Na2 O3 Pt1 in C2/m was studied in DD-r2SCANH, where its theoretical band gap equals 3.63 eV.
Within r2SCAN+rVV10, the (001) surface plane of Pt1 Y3 in Pnma (12.9 Å film) is found to have a theoretical band gap of 0.00 eV.
Within DFT-PBEsol, BaZnCdGa2 in C2 is found to have a theoretical band gap of 0.00 eV.
Ni8Al in I4/mmm was studied in HISS, where its theoretical band gap equals 0.00 eV.
The (001) surface of PbAl2TiO6 in C2/c (8.3 Å film) was studied in DFT-r2SCAN, where its theoretical band gap equals 2.49 eV.
The (001) surface plane of C1 Si1 V3 in Pnma (5.6 Å film) was studied in DFT-HSE06, where its theoretical band gap equals 0.00 eV.
SrPt2In3 in Cmcm was studied in DFT-PBEsol, where its theoretical band gap equals 0.00 eV.
The (101) surface plane of Au4 Fe1 in I4/mmm (8.4 Å film) was studied in HISS, where its theoretical band gap equals 0.00 eV.
Within DFT-r2SCAN, Bi2 In1 Ti5 in I4/mcm is found to have a theoretical band gap of 0.00 eV.
The (10-10) surface plane of Pt2 Ru1 Sc3 in P-3m1 (11.8 Å film) was studied in DFT-HSE06, where its theoretical band gap equals 0.00 eV.
A 2D form of Nb1 Se1 Si1 in P4/nmm (2 layers) was studied in rVV10, where its theoretical band gap equals 0.00 eV.
The (11-20) surface plane of Ca1 Sn2 Te3 in P-3m1 (6.7 Å film) was studied in DFT-r2SCAN, where its theoretical band gap equals 0.32 eV.
HfZrW4O16 in C2/m was studied in HSE06+D3(BJ), where its theoretical band gap equals 4.98 eV.
Cd1 Pb4 S3 Se2 in R3m was studied in DFT-PBEsol, where its theoretical band gap equals 0.35 eV.
Within r2SCAN+rVV10, a 2D form of 14H-plumbous iodide (1 layer) is found to have a theoretical band gap of 2.95 eV. Experiment gives PbI2 (R-3m) a band gap of 2.8 eV (film, 2 layers, scanning tunnelling spectroscopy).
A 2D form of Ge1 S2 Se2 Sn1 in Cm (1 layer) was studied in HSE06+D3, where its theoretical band gap equals 1.23 eV.
Within HISS+SOC, the (110) surface plane of Au1 Mg2 Rh1 in P4/mmm (13.7 Å film) is found to have a theoretical band gap of 0.00 eV.
Within DFT-HSE06, Br6 Cs1 I3 Rb2 in C2/m is found to have a theoretical band gap of 2.98 eV.
Within DFT-PBEsol, the (100) surface plane of As2 B1 Ga2 Sb1 in Imm2 (3.9 Å film) is found to have a theoretical band gap of 1.32 eV.
Nowotny–Juza lithium zinc arsenide was studied in r2SCAN+D3(BJ), where its theoretical band gap equals 1.35 eV. As measured, it has a band gap of 1.51 eV.
Within optPBE-vdW, Cd3 S1 Se4 Zn2 in R3m is found to have a theoretical band gap of 0.62 eV.
The (010) surface plane of ordered Sn$_{0.2}$Ge$_{0.8}$Te in Cm (8.4 Å film) was studied in rVV10, where its theoretical band gap equals 0.46 eV.
Within BEEF-vdW, Mo8 V3 in C2/m is found to have a theoretical band gap of 0.00 eV.
The (100) surface plane of Cl4 Cs1 H2 Rb1 in I422 (14.3 Å film) was studied in DFT-HSE06, where its theoretical band gap equals 6.36 eV.